Within evGW0@PBEsol, Ga₄SiGeSe₂ [I4̄, no. 82] is found to have a calculated band-gap energy of 1.53 eV.

Within DFT-PBEsol, the (100) facet of CaTiIr₂Ge [I4̄m2, no. 119] (8.1 Å film) is found to have a calculated band-gap energy of 0.00 eV.

Pt2Mg3 [C2/m] was studied in DFT-HSE06, where its calculated band-gap energy equals 0.00 eV.

Within WC, the (110) facet of MgPb₄Se₅ [C2/m, no. 12] (12.0 Å film) is found to have a calculated band-gap energy of 1.24 eV.

The (100) surface of ZrTaC2 [P4/nmm] (4.8 Å film) was studied in DFT-r2SCAN, where its calculated band-gap energy equals 0.00 eV.

FeTeO₃F [P2₁/c, no. 14] was studied in DFT-HSE06 (remark: not the ground state), where its calculated band-gap energy equals 3.40 eV.

The (010) facet of Ba₂AuCu [Amm2, no. 38] (9.1 Å film) was studied in DFT-HSE06, where its calculated band-gap energy equals 0.00 eV.

Measurements on bulk CsPbCl2Br (alloy, Pnma) find a band gap of 2.88 eV. The (101) facet of CsPbCl₂Br [P4/mbm, no. 127] (9.4 Å film) was studied in SCAN+rVV10, where its calculated band-gap energy equals 3.49 eV.